Calculations on In2ScN3 (space group P-3m1) with PBEsol yield a calculated Eg (direct) of 1.181 eV. With LDA, we obtain for MgO (shear strain of +1.12% between the [001] and [110] directions) a calculated Eg (direct) of 4.616 eV. Experiment gives unstrained MgO (magnesia, Fm-3m) a band gap of 7.8 eV. With PBEsol, we obtain for InAlN2 (space group P3m1) a calculated Eg (direct) of 0.954 eV. Experiment gives Al0.5In0.5N (alloy, wurtzite, P63mc) an optical gap of 2.56 eV (film, sputtered on sapphire, degenerate n-type 10^20-10^21 cm-3, Burstein-Moss shifted). Calculations on cubic Rb2Se with GLLB-SC yield a calculated Eg (direct) of 5.289 eV. Calculations on rock-salt BaTe (space group Fm-3m) (+2% biaxial strain in the (110) plane) with HSE06@PBE yield a calculated Eg (direct) of 2.527 eV. With optB88-vdW, we obtain for TiPdGe (space group F-43m) a calculated Eg (direct) of 1.406 eV. Calculations on BaCd2P2 (space group P-3m1) with TASK yield a calculated Eg (direct) of 1.727 eV. In experiments on BaCd2P2 (P-3m1), the band gap is 1.46 eV (powder, photoluminescence). Calculations on 3C-SiC (space group F-43m) with revTPSS yield a calculated Eg (direct) of 4.390 eV. Measurements on it find a smallest direct gap of 6.0 eV (3C, 298 K). With HSE06@PBE, we obtain for MgZnSe2 (space group R3m) a calculated Eg (direct) of 2.634 eV. Calculations on YSc2AlN4 (space group Cmmm) with PBE0 yield a calculated Eg (direct) of 1.964 eV. Calculations on HgZn2SeTe2 (space group I-4m2) with PBE yield a calculated Eg (direct) of 0.174 eV. Calculations on B1 AgCl with LDA yield a calculated Eg (direct) of 3.185 eV. Experiment gives AgCl (Fm-3m) a smallest direct gap of 5.1 eV (roughly, at an unstated temperature, from the absorption edge). With r2SCAN+rVV10, we obtain for cubic Ca3PCl3 a calculated Eg (direct) of 2.076 eV. With GW (G0W0@PBE), we obtain for ZnO (space group F-43m) (at 1.5 GPa) a calculated Eg (direct) of 1.845 eV. Measurements on ZnO (zinc blende, F-43m) at ambient pressure find a band gap of 3.27 eV. With HSE06@PBE, we obtain for Ga2AlN3 (space group I-4m2) (with the lattice vectors of In2AlN3) a calculated Eg (direct) of 2.078 eV. Measurements on Ga2AlN3 (alloy, P63mc) find a band gap of 4.09 eV (film, photoluminescence peak). Calculations on BeZnS2 (space group P3m1) (uniaxial strain ε = -2% along [0001]) with rSCAN yield a calculated Eg (direct) of 3.967 eV. Calculations on CaO with GW (G0W0@LDA) yield a calculated Eg (direct) of 6.542 eV. In the lab, CaO (Fm-3m) shows a smallest direct gap of 6.88 eV (NaCl structure, 2 K, at X). With GW (G0W0@PBE), we obtain for antifluorite Na2Te a calculated Eg (direct) of 3.558 eV. With HSE06@PBE, we obtain for NaCl-type SrTe (+3.6% (111) biaxial strain) a calculated Eg (direct) of 3.115 eV. Experimentally, unstrained SrTe (Fm-3m) has a smallest direct gap of 3.6 eV (optical spectroscopy). Calculations on cubic perovskite CsCaCl3 with HSE06@PBE yield a calculated Eg (direct) of 6.922 eV. With TPSS, we obtain for wurtzite GeC (space group P6_3mc) (at 3 GPa) a calculated Eg (direct) of 3.100 eV. With GW (G0W0@PBE), we obtain for zinc-blende AlP a calculated Eg (direct) of 4.121 eV. Experimentally, AlP (F-43m) has a smallest direct gap of 3.62 eV (experimental value from Madelung's handbook). With PBEsol, we obtain for HfGeO4 (space group Cmmm) (remark: doubtful) a calculated Eg (direct) of 1.584 eV. With HSEsol, we obtain for half-Heusler YNiSb (uniaxial strain ε = +3% along [001]) a calculated Eg (direct) of 1.492 eV.